Simulation summary

According to BLYP, AgCu3Al3 (space group I4mm) has an average DOS within approximately ±0.2 eV of the Fermi level of 0.213 states/eV per atom.
Experimentally, Co2B (tetragonal CuAl2-type, I4/mcm) has an ordered moment of 0.8 μB (for Co). According to HSE06, Co2B (dicobalt boride) (space group P63/mmc) has an average DOS within approximately ±0.2 eV of the Fermi level of 0.172 states/eV per atom, a spin polarization near the Fermi level of 10.72 % and a maximum local spin moment of 1.646 Bohr magnetons.
According to mBEEF, Ni4 Pt5 Ti1 (space group P4/mmm) has an average DOS within approximately ±0.2 eV of the Fermi level of 0.892 states/eV per atom, a spin polarization near the Fermi level of -45.54 % and a maximum local spin moment of 0.968 Bohr magnetons.
At the HSE06 level, As1 Au1 Hf1 Si1 (space group P4/nmm) shows an average DOS within approximately ±0.2 eV of the Fermi level of 0.141 states/eV per atom.
At the SCAN level, Lu2WMo (space group P4mm) (on the lattice of Sc2WMo) shows an average DOS within approximately ±0.2 eV of the Fermi level of 0.684 states/eV per atom and an average vF of 3.997 10⁵ m/s.
At the WC level, LaRhAuGa2 (space group P4/nmm) shows an average DOS within approximately ±0.2 eV of the Fermi level of 0.787 states/eV per atom.
According to MS1, P1 Si1 Te2 Ti2 (space group P-4m2) has an average DOS within approximately ±0.2 eV of the Fermi level of 0.314 states/eV per atom.
At the PBEsol level, Ti2Ta2Nb2C3 (space group C2/m) (-1.5% uniaxial strain along [100]) shows an average DOS within approximately ±0.2 eV of the Fermi level of 0.445 states/eV per atom, an energy difference ΔE with respect to the unstrained lattice of 1.427 meV atom⁻¹ and a uniaxial normal stress (compression negative) of -2.340 GPa.